Calculated properties

Formula; Symmetry; Case; Method; Remark; Result; experiment
monoclinic BeMgSe2; Cm, no. 8; -; DFT (PBEsol); -; "calculated widest gap near the Fermi level 2.678 eV; calculated gap between filled and empty levels 2.678 eV"; -
monoclinic ThSrK2Se4; P2/m, no. 10; neutral interstitial oxygen atom (O_{i}), 32-atom cell; DFT-LDA; -; "calculated widest gap near the Fermi level 1.945 eV; calculated gap between filled and empty levels 1.945 eV"; -
monoclinic Tl2RbCsI4; P2/m, no. 10; -; HSEsol; -; "calculated widest gap near the Fermi level 3.569 eV; calculated gap between filled and empty levels 3.569 eV"; -
Th2NBiO; I-4m2; -; HSE06 hybrid DFT; -; "calculated widest gap near the Fermi level 0.828 eV; calculated gap between filled and empty levels 0.828 eV"; -
tetragonal InK4Br5; I4/m, no. 87; -; GW (G0W0 from r2SCAN); -; "calculated widest gap near the Fermi level 4.920 eV; calculated gap between filled and empty levels 4.920 eV"; -
MgCu2SiS4; Pmn21; -; TASK; -; "calculated widest gap near the Fermi level 3.005 eV; calculated gap between filled and empty levels 3.005 eV"; band gap = 3.2 eV (orthorhombic)
orthorhombic Rb2H2SeO2Cl4; Cmc21, no. 36; sulfur replacing oxygen (S_{O}) (3-fold site), 1 in 8; AM05; -; "calculated widest gap near the Fermi level 2.516 eV; calculated gap between filled and empty levels 2.516 eV"; -
α-ZrBaP2O8; C2/m, no. 12; neutral native oxygen interstitial (O_{i}), 36-atom cell; HSE06 hybrid DFT; -; "calculated widest gap near the Fermi level 5.132 eV; calculated gap between filled and empty levels 5.132 eV"; -
MnCaCl4; -; nanosheet; HISS; -; "calculated widest gap near the Fermi level 6.196 eV; calculated gap between filled and empty levels 6.196 eV; largest spin moment on one atom 4.666 μB"; -
orthorhombic Mg2SiO4; Cmc21, no. 36; -; r2SCAN+rVV10; -; "calculated widest gap near the Fermi level 5.771 eV; calculated gap between filled and empty levels 5.771 eV"; Mg2SiO4 (forsterite, olivine, Pnma): band gap = 8.8 eV (approximate)
monoclinic SiO2; C2, no. 5; antimony replacing silicon (Sb_{Si}) (site 4 of 4), 12.5% Sb; r2SCAN meta-GGA; -; "calculated widest gap near the Fermi level 3.227 eV; calculated gap between filled and empty levels 1.320 eV"; undoped SiO2 (amorphous, fused silica): band gap = 8.7 eV
tetragonal Bi2Mg2KRb; P4mm, no. 99; calcium replacing potassium (Ca_{K}), 1 in 4; r2SCAN meta-GGA; -; "calculated widest gap near the Fermi level 0.668 eV; calculated gap between filled and empty levels 0.000 eV"; -
Sc5Al3N8; P-4; C substituting for N (next to 2 Al and 2 Sc), 1 in 16; HSE06 hybrid DFT; -; "calculated widest gap near the Fermi level 2.055 eV; calculated gap between filled and empty levels 2.055 eV; net spin moment of the cell 1 μB; largest spin moment on one atom 0.513 μB"; -
rhombohedral In2LaCsBr6; R3, no. 146; neutral native cesium interstitial (Cs_{i}), 30-atom cell; PBE0; -; "calculated widest gap near the Fermi level 2.205 eV; calculated gap between filled and empty levels 1.601 eV; net spin moment of the cell 1 μB; largest spin moment on one atom 0.235 μB"; -
orthorhombic Cd2Mg2S3Se; Cmmm, no. 65; neutral sulfur monovacancy (V_{S}) (next to 2 Cd and 4 Mg), 32-atom cell; DD-RSH-CAM; -; "calculated widest gap near the Fermi level 1.742 eV; calculated gap between filled and empty levels 1.742 eV"; -
hexagonal CuAgK2Te2; P-6m2, no. 187; strontium replacing potassium (Sr_{K}), 1 in 8; r2SCAN meta-GGA; -; "calculated widest gap near the Fermi level 0.829 eV; calculated gap between filled and empty levels 0.000 eV"; -
monoclinic Li4SeO5; C2/c, no. 15; sulfur replacing selenium (S_{Se}), 1 in 4; DFT (PBEsol); -; "calculated widest gap near the Fermi level 2.486 eV; calculated gap between filled and empty levels 2.486 eV"; -
orthorhombic B4PAsSb2; Pmm2, no. 25; tellurium replacing arsenic (Te_{As}), 1 in 8; r2SCAN meta-GGA; -; "calculated widest gap near the Fermi level 0.308 eV; calculated gap between filled and empty levels 0.000 eV"; -
In7GaP7As; Pm; neutral In vacancy (site 4 of 7), 32-atom cell; HSE06 hybrid DFT; -; "calculated widest gap near the Fermi level 0.878 eV; calculated gap between filled and empty levels 0.000 eV"; -
SnGe2SiSe8; P2; In substituting for Ge (site 2 of 2), 1 in 8; HSE06 hybrid DFT; doubtful: the k-mesh, or the interpolation on it, may be too coarse; calculated widest gap near the Fermi level 2.211 eV; -
wurtz-stannite CdAg2SiS4; -; -; HSE06 hybrid DFT; -; "calculated widest gap near the Fermi level 2.206 eV; calculated gap between filled and empty levels 2.206 eV"; band gap = 2.56 eV (powder, diffuse reflectance)
Pt2Tl2O7 pyrochlore; -; germanium replacing thallium (Ge_{Tl}), 1 in 8; MS1; -; "calculated widest gap near the Fermi level 0.703 eV; calculated gap between filled and empty levels 0.000 eV"; -
hexagonal Mg3BN3; -; platinum replacing boron (Pt_{B}), 1 in 6; MS-PBEl; -; "calculated widest gap near the Fermi level 1.027 eV; calculated gap between filled and empty levels 0.000 eV"; -
rhombohedral ZnCd3Se3Te; R3m, no. 160; neutral selenium-on-tellurium antisite (Se_{Te}), 32-atom cell; PBEsol+D3(BJ); -; "calculated widest gap near the Fermi level 0.430 eV; calculated gap between filled and empty levels 0.430 eV"; -
tetragonal CrOF3; P41, no. 76; manganese replacing chromium (Mn_{Cr}), 1 in 8; DFT (PBEsol); doubtful; calculated widest gap near the Fermi level 0.829 eV; -
geikielite (TiMgO3); -; -; PBEsol+U; -; "calculated widest gap near the Fermi level 3.937 eV; calculated gap between filled and empty levels 3.937 eV"; band gap = 3.7 eV (298 K)
cubic Mg3N2; Ia-3, no. 206; nickel replacing magnesium (Ni_{Mg}), 1 in 24; HSE06 hybrid DFT; -; "calculated widest gap near the Fermi level 2.385 eV; calculated gap between filled and empty levels 2.385 eV; net spin moment of the cell 2 μB; largest spin moment on one atom 1.604 μB"; undoped Mg3N2 (anti-bixbyite, Ia-3): band gap = 2.8 eV
InGa5PAs5; P2; Cd substituting for Ga (site 2 of 3), 1 in 10; HSE06 hybrid DFT; -; "calculated widest gap near the Fermi level 0.879 eV; calculated gap between filled and empty levels 0.000 eV"; -
Pd2CrO6; -; neutral chromium-on-palladium antisite (Cr_{Pd}) in a sheet, 27-atom cell; HSEsol; doubtful; calculated widest gap near the Fermi level 1.550 eV; -
VInO4-V; -; manganese replacing vanadium (Mn_{V}), 1 in 4; DD-r2SCANH; -; "calculated widest gap near the Fermi level 1.857 eV; calculated gap between filled and empty levels 0.903 eV; net spin moment of the cell 2 μB; largest spin moment on one atom 2.586 μB"; -
triclinic GaIn3As3Sb; P1, no. 1; aluminum replacing gallium (Al_{Ga}), 1 in 4; PBE0-1/3; doubtful; "calculated widest gap near the Fermi level 1.110 eV; calculated gap between filled and empty levels 1.110 eV"; -
monoclinic Al2Ga3InN6; P2, no. 3; neutral nitrogen monovacancy (V_{N}) (next to 1 Al, 2 Ga and 1 In), 24-atom cell; DD-PBE0; -; "calculated widest gap near the Fermi level 2.032 eV; calculated gap between filled and empty levels 0.000 eV"; -